Ti5O (C2/c, monoclinic), neutral Ti-site vacancy (site 2 of 3), 36-atom cell, Ti-rich by optB88-vdW (remark: doubtful: it includes the strain energy of another functional's geometry) -> defect formation energy 2.46 eV
IrSiTe (P2_1/c, monoclinic) by HSE12s -> calculated direct band gap 1.763 eV
3R-InAgO2, substitutional Re on the In site, 1 in 7 by DFT-LDA (remark: doubtful: the moment doesn't fit the electron count, so bands are partly filled on this k-mesh) -> total magnetization of the cell 2.943 Bohr magnetons, largest local magnetic moment (spin contribution) 2.192 Bohr magnetons
CuHfP2 (P4/nmm) by r²SCAN+rVV10 -> N(E) within ~0.4 eV of EF 0.257 states/eV per atom
SnZrSe4 (P2_1/m, monoclinic), nanosheet, 1 layer by HSE06+D3 -> calculated band gap 1.39 eV
AuCsSe3 (C2/c, monoclinic) by HSE -> volume per atom 35.0 Å³/atom [measured: volume = 31.67 Å³/atom (diffraction)]
RhTa5 (P4/mmm, tetragonal), substitutional Sn on the Ta site (site 2 of 3), 1 in 20 by GGA-PBEsol -> N(E) within ~0.4 eV of EF 0.783 states/eV per atom
A15 AuTa3, substitutional Fe on the Ta site, 1 in 24 by r²SCAN+rVV10 -> N(E) within ~0.4 eV of EF 0.981 states/eV per atom, spin polarisation of the electronic states near the Fermi level -6.04 %, total magnetization of the cell 2.599 Bohr magnetons, largest local magnetic moment (spin contribution) 2.676 Bohr magnetons
ZnPdYGe2 (I-4m2, tetragonal), substitutional Al on the Ge site, 1 in 10 by HSE -> ΔE_sub -0.16 eV
NbKO3 (Pm, monoclinic), substitutional La on the K site, 1 in 6 by r²SCAN+D3(BJ)-ATM (remark: doubtful) -> ΔE_sub -3.28 eV
PtLaSi2 (Cmcm, orthorhombic), neutral Si-site vacancy (3-fold site), 32-atom cell, from the pure elements by GGA-PBEsol -> defect formation energy 2.06 eV
PdCs2Te2 (100) (Immm, orthorhombic), 6.1 Å film by r²SCAN+rVV10 -> γ_surf 0.58 J/m²
Mg2AuIn (P4/mmm), Ge substituting for In, 1 in 8 by HISS -> N(E) within ~0.4 eV of EF 0.274 states/eV per atom
Rb2AgNiF6 (Fm-3m), (110) surface, 8.9 Å film by HSE -> largest local magnetic moment (spin contribution) 1.057 Bohr magnetons
scheelite-type BaMoO4 (I41/a), Cd substituting for Mo, 1 in 4 by optB88-vdW+U -> total magnetization of the cell 4 Bohr magnetons, largest local magnetic moment (spin contribution) 0.707 Bohr magnetons
Bi3SbTe2 (010) (C2/c, monoclinic), 20.9 Å film by GGA-PBEsol -> γ_surf 0.34 J/m²
RuO2 (Pa-3, cubic) by HISS -> N(E) within ~0.4 eV of EF 0.266 states/eV per atom
Pt2In3 (P-3m1), (0001) surface, 11.1 Å film by r²SCAN (remark: doubtful) -> WF 4.20 eV
Pt3B2 (R-3c, rhombohedral), substitutional Ga on the B site, 1 in 16 by AM05 -> N(E) within ~0.4 eV of EF 0.160 states/eV per atom
Pd2Cu7Al2Sn (Imm2) by PET-OMat-S (machine-learned potential) -> G_VRH 34.03 GPa, E_VRH 93.79 GPa, maximum phonon frequency at Γ (simulation cell) 266.9 1/cm, enthalpy of mixing ΔH_mix from the Imm2 end members Pd2Cu7Sn3 and Pd2Cu7Al3 5.060 meV atom⁻¹, polycrystalline Poisson's ratio ν (Hill average) 0.378, speed of sound (longitudinal, polycrystalline) 4.537 km/s
RhTiGe (P6_3/mmc, hexagonal) by vdW-DF3-opt1 -> N(E) within ~0.2 eV of EF 0.640 states/eV per atom
GaScY (100) (P4/nmm, tetragonal), 10.6 Å film by HSEsol (remark: doubtful: it includes the strain energy of another functional's geometry) -> γ_surf 1.37 J/m²
P2WO8 (C2/m, monoclinic), substitutional As on the P site (site 2 of 2), 1 in 8 by HSE -> calculated maximum bandgap in the neighbourhood of the Fermi energy 3.658 eV, calculated E_gap (HOMO-LUMO) 3.658 eV
corundum (Al2O3), substitutional Cu on the Al site, 1 in 16 by GGA-PBEsol -> ΔE_sub 7.21 eV